DFT results

Bi1 Br2 Cl2 Li1 (Cmmm), atomically thin sheet, 5 layers / PBEsol+D3(BJ) / VBM depth below vacuum 6.8 eV
Al4As2PSb (Pm) / PBE (remark: doubtful) / effective mass of electrons 0.16 m_0
Si3C2Ge (Imm2), (100) surface, 6.2 Å film / PBEsol / electron affinity (EA) 4.8 eV
YPb3 (Pm-3m), (111) surface, 17.0 Å film / LDA (VWN) / calculated electronic band gap 0.0 eV [measured: bulk YPb3 (L1_2, Pm-3m): band gap = 0 eV (a metal, no gap)]
yttrium aluminum nitride YAl₂N₃ (P2₁/m) / r²SCAN / unit-cell edge length a 5.660 Å / lattice parameter b 3.047 Å / cell parameter along the c axis 7.517 Å / theoretical density 4.741 g/cm3 / nearest-neighbor distance averaged over all atoms 2.020 Å / β angle of the conventional unit cell 92.58 degrees
BN (P-6m2) / vdW-DF / mean atomic volume 10 Å3/atom [measured: BN (F-43m): volume = 5.91 Å³/atom (diffraction)]
hexagonal diamond elemental silicon, (112̄0) surface, 7.6 Å film, hydrogen-capped / LDA / electron affinity (EA) 3.5 eV
ScHO2 (Cmc21), sheet, 3 layers / optB88-vdW / electron affinity (EA) 1.1 eV
palladium nickel germanide PdNiGe (P4/nmm), (001) surface, 6.3 Å film / PBEsol (remark: doubtful: it includes the strain energy of another functional's geometry) / surface energy per unit area 1.3 J/m2
zinc blende gallium monoarsenide, (110) surface, 16.3 Å film / PBEsol+D3(BJ)+SOC / electron affinity (EA) 4.2 eV [measured: electron affinity = 4.07 eV (single crystal, (110) face, photoelectric threshold minus gap)]
Al1 B1 Ga2 Sb4 (R3m), neutral Ga vacancy defect (site 2 of 2), 32-atom cell / LDA / N(E) within ~0.4 eV of EF 0.220 states/eV per atom
KTiPBr (R3m), (11-20) surface, 3.8 Å film / PBEsol / maximum local spin moment 0.706 Bohr magnetons